1. wurtzite ZnSe in P63mc, light: 520, lifetime: 1, gap: HSE06, bands: semilocal: HSE06, with r2SCAN's spin-orbit correction theoretical energy gap of the cell's light-absorbing material 2.26 eV [measured: band gap 2.8 eV (wurtzite, 0 K, direct)]
2. tetragonal Zr2VSi in P42/n: DFT (r2SCAN) formation energy per atom -0.40 eV atom⁻¹
3. Nb2VO3 in P4/mmm: DFT (r2SCAN) largest atomic magnetic moment 1.30 μ_B, μ_0M 0.00 T, absolute DOS spin polarization at E_F 0.00 %, energy gain of the FM state over the most stable alternative spin configuration -4 meV per magnetic atom
4. NaCoO2 in Pna21, (110) surface: DFT (r2SCAN) (remark: may be polar) surface energy per unit area 0.64 J m⁻²
5. orthorhombic MnFe5B3 in Fmmm: DFT (r2SCAN) volume per atom 9.3 Å^3/atom
6. monoclinic C10N2SeF6 in P21: r2SCAN+D4 density ρ 2.42 g cm⁻³, energy above the convex hull of competing phases 330 meV atom⁻¹
7. trigonal Co2Rh in P-3m1: r2SCAN+rVV10 magnetic moment 1.51 μB/atom
8. orthorhombic MnScTiO5 in Cmc21: r2SCAN+U density ρ 3.95 g cm⁻³, energy above the convex hull of competing phases 50 meV atom⁻¹
9. BaS2 in Cmce: HSEsol theoretical minimum direct band gap 3.03 eV, theoretical SOC-corrected band gap 2.90 eV, density ρ 3.78 g cm⁻³, energy above the convex hull of competing phases 61 meV atom⁻¹ [measured: BaS2 (C2/c): band gap 2.72 eV (nanostructure, diffuse reflectance); BaS2 (YbS2 type, C2/c): density 3.84 g/cm³ (single crystal, X-ray density, X-ray diffraction)]
10. trigonal HfCo6Pd8 in P-3: DFT (r2SCAN) (remark: the magnetic order is undecided) largest atomic magnetic moment 2.02 μ_B, μ_0M 0.66 T, absolute DOS spin polarization at E_F 50 %, energy gain of the FM state over the most stable alternative spin configuration 1 meV per magnetic atom
11. cubic CdTi2Te4 in Fd-3m: DFT (r2SCAN) modulus of elasticity in shear 17 GPa, elastic modulus 45 GPa
12. trigonal ordered CrSn0.5Ge0.5 in P-3m1: DFT (r2SCAN) formation energy per atom 0.05 eV atom⁻¹
13. Cu5O4 in P2/m: r2SCAN+U density ρ 6.45 g cm⁻³, energy above the convex hull of competing phases 43 meV atom⁻¹
14. rhombohedral HfTiSe3 in R3m: r2SCAN+rVV10 formation energy per atom -1.33 eV atom⁻¹
15. Se in P41: r2SCAN+rVV10 density ρ 4.60 g cm⁻³, E_coh 2.65 eV atom⁻¹ [measured: Se (P3121): cohesive energy 2.35 eV per atom (sublimation energy); Se (hexagonal-rhombohedral, gray, P3121): density 4.8 g/cm³]
16. NbWMn6 in P4/nmm: DFT (r2SCAN) magnetic moment 0.00 μB/atom